Computed values

Task: estimate the PBE0 result for zinc-blende mercury sulfide.
Answer: calculated smallest direct gap 1.148 eV
Measurements on HgS (F-43m) find an optical gap of 0.54 eV (film, absorption edge from transmission and reflection).

Q: What does PBE0 give for trigonal CuInS2 [P3m1]?
A: The calculated smallest direct gap is 2.318 eV.
Measurements on CuInS2 (chalcopyrite, I-42d) find a band gap of 1.53 eV (single crystal, 300 K, spectroscopic ellipsometry).

Q: What does HSE06@PBE give for sinoite (disilicon dinitride oxide)?
A: The calculated smallest direct gap is 6.504 eV.

Q: What does GW (G0W0 from PBE) give for zinc-blende GaAs [F-43m] (+1.5% shear strain between [110] and [001])?
A: The calculated smallest direct gap is 1.146 eV.
In the lab, unstrained GaAs (cubic, F-43m) shows a band gap of 1.4 eV (298 K).

Q: What does r²SCAN give for rock-salt strontium sulfide ((001) in-plane biaxial strain of +0.75%)?
A: The calculated smallest direct gap is 3.398 eV.
When unstrained SrS (NaCl structure, Fm-3m) is measured, the smallest direct gap is 4.83 eV (2 K, at X).

Task: estimate the HSE06 result for cubic lithium zinc phosphide [F-43m] (P = 6 GPa).
Answer: calculated smallest direct gap 3.064 eV

Q: What does PBEsol0 give for tetragonal As2BGa [P-4m2] ((001) in-plane biaxial strain of +2%)?
A: The calculated smallest direct gap is 1.922 eV.

Q: What does PBEsol give for AlBN2 [R3m] (-3% biaxial strain in the (11-20) plane)?
A: The calculated smallest direct gap is 3.772 eV.

Task: estimate the HSEsol result for tetragonal BaCu2S2 (+3% biaxial strain parallel to (001), zero out-of-plane strain).
Answer: calculated smallest direct gap 1.180 eV
Measurements on unstrained BaCu2S2 (α, Pnma) find a band gap of 2.3 eV.

Q: What does r²SCAN give for tetragonal ordered Mg0.75Zn0.25O [P4/mmm] ((001) in-plane biaxial strain of -2.4%)?
A: The calculated smallest direct gap is 4.552 eV.

Task: estimate the PBEsol result for zinc-blende cadmium telluride (+2.4% biaxial strain parallel to (001), zero out-of-plane strain).
Answer: calculated smallest direct gap 0.458 eV
In the lab, unstrained CdTe (zincblende, F-43m) shows a band gap of 1.43 eV (298 K).

Q: What does HSE06@PBE give for rock-salt MgSe [Fm-3m]?
A: The calculated smallest direct gap is 3.621 eV.
Experiment gives MgSe (zinc blende, F-43m) a band gap of 4.05 eV (300 K).

Task: estimate the GW (G0W0 from PBE) result for trigonal ordered Sc0.25Al0.75N [P3m1] (using the GaAl3N4 cell parameters).
Answer: calculated smallest direct gap 4.438 eV

Task: estimate the GW (G0W0 from PBE) result for zinc-blende beryllium selenide [F-43m] (-1.2% uniaxial deformation along [110]).
Answer: calculated smallest direct gap 5.791 eV
Experiment gives unstrained BeSe (zincblende, F-43m) a smallest direct gap of 5.5 eV (direct gap at zone centre).

Task: estimate the GW (G0W0 from LDA) result for lonsdaleite silicon.
Answer: calculated smallest direct gap 1.603 eV
In the lab, Si (phase not stated) shows a smallest direct gap of 3.4 eV (4.2 K, at the Γ point).

Task: estimate the GW (G0W0 from PBE) result for gamma-copper iodide [F-43m].
Answer: calculated smallest direct gap 1.779 eV
Experimentally, CuI (F-43m) has a band gap of 3.1 eV (γ, direct).

Q: What does B3PW91 give for rhombohedral germanium telluride (P = 3 GPa)?
A: The calculated smallest direct gap is 1.186 eV.

Q: What does GW (G0W0 from PBE) give for B1 strontium selenide (-2.4% [110] uniaxial strain, lateral dimensions fixed)?
A: The calculated smallest direct gap is 3.941 eV.
In experiments on unstrained SrSe (NaCl type, Fm-3m), the smallest direct gap is 4.47 eV (single crystal, 2 K, direct gap at X point).

Q: What does PBE give for antifluorite Li2S [Fm-3m] (-3% uniaxial strain along [111], other dimensions held)?
A: The calculated smallest direct gap is 4.294 eV.

Q: What does r²SCAN give for rock-salt PbSe [Fm-3m] (at 2 GPa)?
A: The calculated smallest direct gap is 0.552 eV.
Experiment gives PbSe (rocksalt, Fm-3m) at ambient pressure a smallest direct gap of 0.29 eV (300 K).

Q: What does WC give for trigonal ordered Ge0.25Si0.75 [P3m1] ((0001) in-plane biaxial strain of +1.6%)?
A: The calculated smallest direct gap is 0.368 eV.

Task: estimate the rSCAN result for cubic strontium chloride (P = 1 GPa).
Answer: calculated smallest direct gap 5.972 eV
In the lab, SrCl2 (Fm-3m) at ambient pressure shows a band gap of 7.5 eV (Cl K and L2).

Q: What does WC give for 2H-silver gallium oxide?
A: The calculated smallest direct gap is 1.692 eV.
Experimentally, AgGaO2 (Pna21) has a band gap of 2.19 eV (powder).

Task: estimate the GW (G0W0 from LDA) result for cubic zinc oxide [F-43m].
Answer: calculated smallest direct gap 2.154 eV
In the lab, it shows a band gap of 3.27 eV (zinc blende).